1. BaCa3Ir (#166), cesium atom occupying a barium lattice site (Cs_Ba), 1 out of 7: PBEsol ΔE_sub 0.54 eV
2. GaAlTe3 (Cc), (010) surface, 12.6 Å film: HLE17 calculated E_g^dir 1.279 eV
3. BaAg2In2 (P4/nmm), (100) surface, 9.5 Å film: PET-OMAD-S (machine-learned potential) (remark: doubtful: the cells may differ in a second way, such as a distortion that only some of them made, so their differences needn't come from the stated change) surface energy per unit area 0.64 J m⁻²
4. W3Pt11 (#6), neutral vacancy on the platinum sublattice (V_Pt) (site 2 of 6), simulation box of 28 atoms: r2SCAN avg. 1NN radial relaxation around the defect (+ outward, − inward) -0.071 Å, maximum host-atom displacement 0.181 Å
5. SrCoIrGe2 (#22): MS-PBEl electronic DOS in a window of about ±0.4 eV centered on the Fermi energy 0.347 states/eV per atom
6. KNaCd2Sb2(11-20) (#164), 7.2 Å slab: r2SCAN surface energy per unit area 0.42 J m⁻²
7. W7Ni6 (#166): MEAM (force field) bulk modulus K 329 GPa
8. Gd2Si2O7 (C2/m), neutral H interstitial, 33-atom cell: PBEsol total spin magnetic moment of the cell 41 μB, largest local magnetic moment (spin contribution) 6.738 μB
9. Ti2Sn (#194), zinc atom occupying a tin lattice site (Zn_Sn), 1 out of 12: HSE06 electronic DOS in a window of about ±0.4 eV centered on the Fermi energy 0.476 states/eV per atom
10. ScHfIrCo (F-43m), neutral Co-on-Sc antisite, 32-atom cell: optPBE-vdW electronic DOS in a window of about ±0.4 eV centered on the Fermi energy 0.661 states/eV per atom, spin polarization near the Fermi level -5.89 %, total spin magnetic moment of the cell 9.466 μB, largest local magnetic moment (spin contribution) 1.793 μB
11. ZrSn2PtSe8 (C2), sheet, 1 layer: r2SCAN (remark: doubtful: it includes the strain energy of another functional's geometry) formation energy from the elements -0.66 eV per atom
12. hexagonal ZrO (#189), lanthanum atom occupying a zirconium lattice site (La_Zr) (6-fold site), 1 out of 18: HSE06 electronic DOS in a window of about ±0.4 eV centered on the Fermi energy 0.129 states/eV per atom
13. NiS2 (P21/c), sheet, 2 layers: optB88-vdW IP 5.19 eV
14. CoPtNi2 (P4/mmm): r2SCAN electronic DOS in a window of about ±0.4 eV centered on the Fermi energy 0.885 states/eV per atom, spin polarization near the Fermi level -70.47 %, largest local magnetic moment (spin contribution) 2.106 μB
15. 3R-WS2: GFN1-xTB (tight binding) (remark: doubtful: it relaxed to a cell whose proportions differ from the given one's by over 8%) atomic volume 16.9 Å³/atom [experiment: volume 17.74 Å³/atom (diffraction)]
16. K2PdCdHgCl8 (#8): HSE06 atomic volume 27.9 Å³/atom
17. LaOH (R-3m), neutral Li interstitial, 24-atom cell, from the pure elements: MACE-MPA-0 (machine-learned potential) energy of formation 0.47 eV
18. BaGaAl (#156), neutral barium interstitial (Ba_i), simulation box of 54 atoms: r2SCAN electronic DOS in a window of about ±0.4 eV centered on the Fermi energy 0.589 states/eV per atom
19. Nb6Mo5Al (C2/m), neutral Nb vacancy (next to 1 Al, 7 Mo and 6 Nb), 24-atom cell, from the pure elements: HSE06 (remark: doubtful: it includes the strain energy of another functional's geometry) energy of formation 5.01 eV
20. Y2Sc2Ge2N (I4/mmm), (100) surface, 8.5 Å film: r2SCAN work function Φ 3.18 eV
21. BaAu2P4 (#70): B3LYP calculated largest spacing between adjacent energy levels near the Fermi level 1.156 eV, calculated energy gap between occupied and unoccupied states 1.156 eV
22. Tl2SeBr6(101) (#87), 11.8 Å slab: PET-OMat-S (machine-learned potential) surface energy per unit area 0.02 J m⁻²
23. WGe2 (I4/mmm), Au substituting for W, 1 in 9: r2SCAN electronic DOS in a window of about ±0.4 eV centered on the Fermi energy 0.226 states/eV per atom
24. Cd3ZnSe3Te (Pm), neutral Zn-on-Cd antisite (site 1 of 3), 32-atom cell, from the pure elements: WC (remark: doubtful: it includes the strain energy of another functional's geometry) energy of formation 0.04 eV
25. Sr2TaNb4O9 (#123), selenium atom occupying an oxygen lattice site (Se_O) (next to 2 Ta), 1 out of 18: BEEF-vdW electronic DOS in a window of about ±0.4 eV centered on the Fermi energy 0.242 states/eV per atom
26. TiMo2TaSi4 (Pmm2), neutral Si vacancy (next to 4 Mo, 6 Si, 1 Ta and 1 Ti), 32-atom cell: r2SCAN avg. 1NN radial relaxation around the defect (+ outward, − inward) -0.089 Å, maximum host-atom displacement 0.483 Å
27. AgCdGaTe3(010) (#8), 6.7 Å slab: r2SCAN calculated E_g^dir 1.488 eV
28. Sm3AlC (Pm-3m), neutral C vacancy, 40-atom cell, from the pure elements: MACE-MPA-0 (machine-learned potential) energy of formation 0.61 eV
29. Ti3TaSn2 (#164): SevenNet-l3i5 (machine-learned potential) wavenumber of the lowest-lying optical phonon at the Brillouin zone centre (negative if imaginary) 68.91 cm⁻¹
30. Ti3Ga (#223), germanium atom occupying a gallium lattice site (Ge_Ga), 1 out of 8: HSEsol electronic DOS in a window of about ±0.4 eV centered on the Fermi energy 0.935 states/eV per atom
31. HfPd3Al2 (P-3m1): HSE06 electronic DOS in a window of about ±0.4 eV centered on the Fermi energy 0.351 states/eV per atom
32. Zr2VTe4 (C2/m): PET-OMat-S (machine-learned potential) formation energy from the elements -0.74 eV per atom